Crystal & Space group & Case & Theory & Remark & Result & expt. \\
\hline
Sn$_5$Si$_3$ & No. 215 & - & DFT-PBE & - & bulk modulus B$_0$ 49 GPa & - \\
Fe$_2$Pt$_3$Ni$_3$ & No. 115 & - & EAM (force field) & - & bulk modulus B$_0$ 195 GPa & - \\
NiAl & C2/m & -2% biaxial strain in the (010) plane & DFT (LDA) & - & mean atomic volume 11.6 Å3/atom & unstrained NiAl (Pm-3m): volume 11.96 Å³/atom (diffraction) \\
NaLaZr2O6 & Amm2 & - & DFT-PBEsol & doubtful & electron effective mass 0.80 m_e & - \\
CdI2-type SnSe$_2$ & - & under biaxial strain of +2.4% in the (0001) plane & PBE+D3(BJ) & - & lowest zone-center optical phonon frequency (negative if imaginary) 128.4 1/cm & - \\
LiInO2 & R-3m & - & DFT-PBEsol & - & modulus of rigidity (Hill average) 48.19 GPa; polycrystalline Young's modulus (Hill) 124.9 GPa; highest Gamma-point phonon wavenumber of the calculated cell 502.2 1/cm; polycrystalline Poisson's ratio ν (Hill average) 0.296; v$_L$ (polycrystal) 5.326 km s⁻¹; v$_t$ (polycrystal) 2.866 km s⁻¹ & - \\
ThNiSn & F-43m & - & DFT-r2SCAN & - & theoretical band gap E$_g$ 0.45 eV & - \\
GaAl$_5$Sb$_3$As$_3$ & No. 6 & - & DFT-PBE & - & theoretical band gap E$_g$ 0.61 eV & - \\
ZnS & P63mc & started as P63mc (form 1) & HSE06@PBE & - & theoretical band gap E$_g$ 3.16 eV & ZnS (zincblende, F-43m): band gap 3.7 eV (300 K) \\
Ge$_3$Si & No. 187 & +2% axial strain in the [0001] direction & DFT-PBE & - & mean atomic volume 23.4 Å3/atom & - \\
SnSi$_5$ & No. 156 & - & PBE+rVV10L & doubtful & elastic modulus C$_{44}$ 41.78 GPa; polycrystalline Poisson's ratio ν (Hill average) 0.258; Vickers hardness (empirical model) 6.608 GPa; v$_L$ (polycrystal) 6.503 km s⁻¹; v$_t$ (polycrystal) 3.713 km s⁻¹; Θ$_D$ (elastic) 434.6 K & - \\
Sn$_2$GeSeTe$_2$ & No. 164 & under biaxial strain of -1.5% in the (10$\bar{1}$0) plane & PET-MAD-S 1.6 (machine-learned potential) & - & strain energy 2.713 meV/atom; average in-plane normal stress (+ tensile, − compressive) -1.047 GPa & - \\